Computed values

Formula, Space group, Method, Computed lowest direct band-gap energy E_dir [eV], measured
fergusonite YNbO4, C2/c, TPSS, 3.877, "band gap = 4.1 eV (powder, absorption edge and luminescence excitation)"
pyrite platinum pernitride, -, DFT-HSE06, 2.693, -
ScInGaN3, P3m1, QSGW, 3.146, -
Mg2CdO3, P4/nmm, M06-SX, 3.358, -